According to r²SCAN, ZrHf₃O₈ [No. 1] has a bulk modulus of 218 GPa.
At the r²SCAN level, PdZr₈Mg₆Sc₈Ba₂C₁₁ [No. 166] shows a bulk modulus of 70 GPa.
According to r²SCAN, K5Li3Ba4Mg4H24 [R3m] has a bulk modulus of 28 GPa.
At the GGA-PBEsol level, Zn₅Ta₁₇ [No. 10] shows a bulk modulus of 176 GPa.
At the r²SCAN level, Ni₁₁Y₃ [No. 225] shows a bulk modulus of 109 GPa.
At the r²SCAN level, Ta₅ScO₁₄ [No. 5] shows a bulk modulus of 165 GPa.
According to r²SCAN, MoTa₃KSi₈N₁₆ [No. 187] has a bulk modulus of 97 GPa.
At the r²SCAN level, CdZnAlAsSe2 [P2] shows a bulk modulus of 61 GPa.
According to r²SCAN, Co₃Fe₂Si [No. 164] has a bulk modulus of 213 GPa.
At the r²SCAN level, AuPd₄LaSi [No. 123] shows a bulk modulus of 131 GPa.
According to r²SCAN, Cu₄NiSr₅ [No. 63] has a bulk modulus of 28 GPa.
According to r²SCAN, Zr₂Sc₂GeS₈ [No. 12] has a bulk modulus of 46 GPa.
According to r²SCAN, Re₂₃Zr₄Sc₉ [No. 157] has a bulk modulus of 233 GPa.
At the r2SCAN+D4 level, ScCl₂ [No. 194] shows a bulk modulus of 28 GPa.
According to r²SCAN, paralstonite BaCaC₂O₆ has a bulk modulus of 66 GPa. In experiments on BaCaC2O6 (P321), the bulk modulus is 60 GPa (alstonite, earlier experiment).
At the r2SCAN+rVV10 level, Bi₆Pb₃Ca₃Te₁₆ [No. 12] shows a bulk modulus of 34 GPa.